First-principles data

According to SevenNet-l3i5 (machine-learned potential), TiHfLaLiO6 (space group F-43m) (remark: without LO-TO splitting) has a highest zone-center phonon frequency of 867 cm-1.
At the SevenNet-l3i5 (machine-learned potential) level, TlNiSb2 (space group P-4m2) (remark: without LO-TO splitting) shows a highest zone-center phonon frequency of 235 cm-1.
According to DFT (LDA), WSeTe (space group P-6m2) (remark: without LO-TO splitting) has a highest zone-center phonon frequency of 298 cm-1.
At the DFT-PBEsol level, defect chalcopyrite In2ZnSe4 ((001) biaxial strain, ε_∥ = +2.25%, ε_⊥ = 0) (remark: without LO-TO splitting) shows a highest zone-center phonon frequency of 203 cm-1.
In the lab, SnO2 (rutile, P42/mnm) shows a highest zone-centre phonon of 779.5 cm⁻¹ (powder, 80 K, Raman spectroscopy). At the DFT-PBE level, SnO2 (tin oxide) (space group R32) (remark: without LO-TO splitting) shows a highest zone-center phonon frequency of 811 cm-1.
According to DFT-PBEsol, Zr3MoN4 (zirconium molybdenum nitride) (space group Cmmm) (remark: without LO-TO splitting) has a highest zone-center phonon frequency of 552 cm-1.
According to PET-OMat-S (machine-learned potential), YbMnO2 (space group R-3m) (remark: not the ground state; without LO-TO splitting) has a highest zone-center phonon frequency of 335 cm-1.
According to PET-OMAD-S (machine-learned potential), a freestanding sheet of SnSSe (remark: without LO-TO splitting) has a highest zone-center phonon frequency of 321 cm-1.
At the DFT-PBE level, Cu2NBr (space group C2) (remark: without LO-TO splitting) shows a highest zone-center phonon frequency of 502 cm-1.
According to DFT-PBEsol, ordered AlP0.5As0.5 (space group Pmn21) ((001) biaxial strain, ε = -0.8%) (remark: without LO-TO splitting) has a highest zone-center phonon frequency of 424 cm-1.
At the PET-OMAD-S (machine-learned potential) level, zinc blende SnC (remark: without LO-TO splitting) shows a highest zone-center phonon frequency of 553 cm-1.
At the SevenNet-l3i5 (machine-learned potential) level, TiTa2Nb2N5 (titanium tantalum niobium nitride) (space group C2/m) (remark: without LO-TO splitting) shows a highest zone-center phonon frequency of 529 cm-1.
According to DFT-PBEsol, ordered Sn0.5Si0.5O2 (space group I41md) (at the lattice parameters of GeSiO4) (remark: without LO-TO splitting) has a highest zone-center phonon frequency of 1055 cm-1.
According to DFT-PBE, BaCaZr2O6 (barium calcium zirconium oxide) (space group P4/mmm) (remark: without LO-TO splitting) has a highest zone-center phonon frequency of 764 cm-1.
According to DFT-PBEsol, fluorite-type NiSi2 (remark: without LO-TO splitting) has a highest zone-center phonon frequency of 330 cm-1.
At the DFT-PBE level, Mg5Se2Te3 (space group C2/m) (+3.38% shear strain between [100] and [010]) (remark: without LO-TO splitting) shows a highest zone-center phonon frequency of 221 cm-1.